We ran BLYP on YbVO4 in I41/amd and found that its magnetization M is 0.17 Bohr magnetons per atom.
We ran BLYP on bcc Fe in Im-3m and found that its second-order elastic constant C33 is 240 GPa, its second-order elastic constant C44 is 72.6 GPa and its second-order elastic constant C66 is 72.6 GPa. Measurements on Fe (Im-3m) find a C44 of 116 GPa (α, 298 K).
When Ag5IO6 in R-3c is calculated with LAK, the formation energy per atom is -0.43 eV per atom.
We ran r2SCAN+rVV10 on Cd12Ge17B8O58 in P-4 and found that its binding energy per atom relative to free atoms is 5.11 eV per atom.
We ran r2SCAN0 on Pb2V2O5(SeO3)2 in P-1 and found that its calculated direct band gap is 4.75 eV.
When wurtzite GaN in P63mc is calculated with PBEsol, the V/N is 11.4 Å^3/atom. Experimentally, GaN (P63mc) has a volume of 11.52 Å³/atom (diffraction).
We ran revPBE+D3 on Cs2AgBiBr6 in Fm-3m and found that its V/N is 36.7 Å^3/atom.
We ran LAK on LiAlO2 in P41212 and found that its formation energy per atom is -2.97 eV per atom. In experiments on it, the formation enthalpy is -1190 kJ/mol (298 K, Kubaschewski's thermochemical tables).